Computed values

We ran DFT-HSE06 on Cl4 Rb2 Zn1 (No. 139) and found that its theoretical minimum direct band gap is 5.058 eV.
We ran DFT-HSE06 on K2 S4 Sn1 Sr1 (No. 121) (-4.5% biaxial strain in the (001) plane) and found that its theoretical minimum direct band gap is 3.479 eV.
When Cs1 H1 S1 (No. 11) is calculated with SG4, the theoretical minimum direct band gap is 3.238 eV.
When ordered Li0.5Na0.5NbS3 (No. 25) is calculated with HISS, the theoretical minimum direct band gap is 1.425 eV.
When B1 Cl1 S1 (No. 11) is calculated with DD-PBE0, the theoretical minimum direct band gap is 4.464 eV.
We ran DFT-HSE06 on K2 Pt1 S2 (No. 71) (+3% biaxial strain in the (010) plane, other dimensions held) and found that its theoretical minimum direct band gap is 2.940 eV.
When Ge1 Hf1 O7 Si1 Sn1 (No. 1) is calculated with sX-LDA, the theoretical minimum direct band gap is 3.840 eV.
We ran DFT-HSE06 on ordered Al0.5In0.5GaS2Se (No. 1) (+2.4% uniaxial strain along [010], other dimensions held) and found that its theoretical minimum direct band gap is 1.786 eV, its E_strained − E_unstrained is 2.332 meV/atom and its σ (uniaxial, tension positive) is 1.238 GPa.
When GaAl3As2Sb2 (P3m1) (+3.38% shear strain between [0001] and [11-20]) is calculated with HISS+SOC, the theoretical minimum direct band gap is 0.512 eV, the E_strained − E_unstrained is 3.063 meV/atom and the σ_shear is 1.129 GPa.
When ZnAsInS4 (Imma) is calculated with DD-r²SCANH, the theoretical minimum direct band gap is 2.298 eV.
We ran GW (G₀W₀@HSE06) on wurtzite BeO and found that its theoretical minimum direct band gap is 11.04 eV. Experiment gives it a band gap of 10.5 eV (300 K, average over anisotropy).
When Li2MgSnSe4 (P2/m) is calculated with HISS, the theoretical minimum direct band gap is 1.333 eV. As measured, Li2MgSnSe4 (orthorhombic diamond-like, Pmn21) has a band gap of 2.62 eV (powder, 300 K, UV-vis-NIR diffuse reflectance).
When Cl5 Fr2 Nb1 Se1 (No. 107) (-1.5% uniaxial strain along [001]) is calculated with DFT-PBEsol, the theoretical minimum direct band gap is 1.663 eV.
When ordered Mg0.5Zn0.5S (No. 141) is calculated with DFT-HSE06, the theoretical minimum direct band gap is 2.396 eV.
When SrMgSe2 (R3m) is calculated with DFT-HSE06, the theoretical minimum direct band gap is 3.015 eV.
When ilmenite-type LiNbO3 (No. 148) (+3% shear strain between [1-100] and [11-20]) is calculated with HISS, the theoretical minimum direct band gap is 6.359 eV, the E_strained − E_unstrained is 1.903 meV/atom and the σ_shear is 1.830 GPa. Measurements on unstrained LiNbO3 (R3c) find a smallest direct gap of 4.12 eV (optical absorption).
When C1 K1 N1 O1 (No. 160) is calculated with PBE0, the theoretical minimum direct band gap is 6.775 eV.
When ZnCd3STe3 (P3m1) is calculated with PBE0+SOC, the theoretical minimum direct band gap is 1.225 eV.
When ordered CaSn0.5Ge0.5Se2 (No. 10) is calculated with DFT (LDA), the theoretical minimum direct band gap is 0.805 eV.
We ran DFT-HSE06 on Au1 Sc1 Se2 (No. 164) and found that its theoretical minimum direct band gap is 1.505 eV.
We ran evGW@r²SCAN on Ag1 Cl4 Li3 (No. 160) (-1% biaxial strain in the (0001) plane) and found that its theoretical minimum direct band gap is 5.984 eV.
We ran SCAN on Rb2AlH5 (P4/mmm) and found that its theoretical minimum direct band gap is 3.085 eV.
When LaGaOSe2 (Aem2) is calculated with DFT-PBEsol, the theoretical minimum direct band gap is 0.950 eV.
When AgGaTe2 (I-42d) is calculated with evGW@r²SCAN, the theoretical minimum direct band gap is 1.313 eV. In experiments on it, the band gap is 1.32 eV (chalcopyrite, 300 K).